Q: What does DFT-HSE06 give for SrZnOTe (No. 36)?
A: The calculated minimum direct band gap is 2.84 eV, the calculated energy gap including spin-orbit interaction is 2.70 eV and the calculated smallest direct gap including spin–orbit coupling (SOC) is 2.70 eV.

Experiment gives Ag3AsS3 (R3c) a smallest direct gap of 2.17 eV (optical absorption) and a band gap of 2.0 eV (approximate).
Task: estimate the DFT-HSE06 result for proustite (silver thioarsenite).
Answer: calculated minimum direct band gap 2.47 eV and calculated energy gap including spin-orbit interaction 1.89 eV

Task: estimate the DFT-HSE06 result for Mg3BiSb (No. 11).
Answer: calculated minimum direct band gap 0.83 eV, calculated energy gap including spin-orbit interaction 0.49 eV and calculated smallest direct gap including spin–orbit coupling (SOC) 0.49 eV

Task: estimate the DFT-HSE06 result for TbDy2YN4 (P2/m) (remark: 4f levels left out).
Answer: calculated minimum direct band gap 0.89 eV

Task: estimate the DFT-r2SCAN result for Nb2Ir2GaBi (No. 122).
Answer: calculated minimum direct band gap 0.68 eV and calculated energy gap including spin-orbit interaction 0.68 eV

Task: estimate the DFT-HSE06 result for RbK2Ag3Bi2 (No. 166).
Answer: calculated minimum direct band gap 1.49 eV, calculated energy gap including spin-orbit interaction 1.10 eV and calculated smallest direct gap including spin–orbit coupling (SOC) 1.10 eV

Task: estimate the DFT-HSE06 result for Cs2CeSm2S6 (C2/m) (remark: 4f levels left out).
Answer: calculated minimum direct band gap 2.53 eV

Q: What does DFT-HSE06 give for Li2TaNbS4 (No. 187)?
A: The calculated minimum direct band gap is 1.74 eV, the calculated energy gap including spin-orbit interaction is 1.07 eV and the calculated smallest direct gap including spin–orbit coupling (SOC) is 1.56 eV.